{"formula": "BiCsF6Na", "sg": "P-31c", "xc": "r2SCAN meta-GGA", "volume per atom [Å3/atom]": 22}
{"formula": "Cl18CsPbTa6", "sg": "P-31c", "xc": "r2SCAN meta-GGA", "volume per atom [Å3/atom]": 26, "experiment": "volume 24.67 Å³/atom (diffraction)"}
{"formula": "monoclinic titanium monoxide", "sg": "C2/m", "xc": "r2SCAN+U", "volume per atom [Å3/atom]": 11, "experiment": "volume 10.80 Å³/atom (diffraction)"}
{"formula": "CrNi4", "sg": "Immm", "xc": "r2SCAN meta-GGA", "volume per atom [Å3/atom]": 11}
{"formula": "(O2)FeF6", "sg": "P-1", "xc": "r2SCAN+rVV10", "volume per atom [Å3/atom]": 12}
{"formula": "Ba7S5Se", "sg": "Cmcm", "xc": "r2SCAN+rVV10", "volume per atom [Å3/atom]": 34}
{"formula": "La6O12Sn", "sg": "P-1", "xc": "r2SCAN meta-GGA", "volume per atom [Å3/atom]": 16}
{"formula": "Pt2TiV", "sg": "P4/mmm", "xc": "r2SCAN meta-GGA", "volume per atom [Å3/atom]": 15}
{"formula": "O12P3Te2", "sg": "R-3", "xc": "r2SCAN meta-GGA", "volume per atom [Å3/atom]": 14}
{"formula": "Na2PaGeTe4", "sg": "P2/m", "xc": "r2SCAN+rVV10", "volume per atom [Å3/atom]": 31}
{"formula": "AsSn2Sr5", "sg": "I4/mcm", "xc": "r2SCAN meta-GGA", "volume per atom [Å3/atom]": 35}
{"formula": "CuLa2Si2", "sg": "C2/m", "xc": "r2SCAN meta-GGA", "volume per atom [Å3/atom]": 23}
{"formula": "MnO6RhSb", "sg": "C2/c", "xc": "r2SCAN+U", "volume per atom [Å3/atom]": 11}
{"formula": "CsHgN", "sg": "C2/m", "xc": "r2SCAN+rVV10", "volume per atom [Å3/atom]": 33}
{"formula": "K2O6Rb3U", "sg": "C2/m", "xc": "r2SCAN meta-GGA", "volume per atom [Å3/atom]": 19}
{"formula": "delafossite cuprous ferrite", "sg": "R-3m", "xc": "r2SCAN0", "volume per atom [Å3/atom]": 11, "experiment": "volume 11.41 Å³/atom (diffraction)"}
{"formula": "Ca6H2N3", "sg": "C2/m", "xc": "r2SCAN meta-GGA", "volume per atom [Å3/atom]": 18}
{"formula": "NiPRb", "sg": "P21/m", "xc": "r2SCAN+rVV10", "volume per atom [Å3/atom]": 27}
{"formula": "α-Li2IrO3", "sg": "C2/m", "xc": "BEEF-vdW", "volume per atom [Å3/atom]": 9}
{"formula": "Br10IrSm6", "sg": "P-1", "xc": "r2SCAN+rVV10", "volume per atom [Å3/atom]": 32}
{"formula": "Sr8AsN4", "sg": "F-43m", "xc": "r2SCAN+rVV10", "volume per atom [Å3/atom]": 28}
{"formula": "Sr3Cr2O7", "sg": "Cmce", "xc": "r2SCAN+U", "volume per atom [Å3/atom]": 12}
{"formula": "GaGe2La5", "sg": "I4/mcm", "xc": "r2SCAN meta-GGA", "volume per atom [Å3/atom]": 29}
{"formula": "Cl3IU", "sg": "C2/m", "xc": "r2SCAN+rVV10", "volume per atom [Å3/atom]": 33}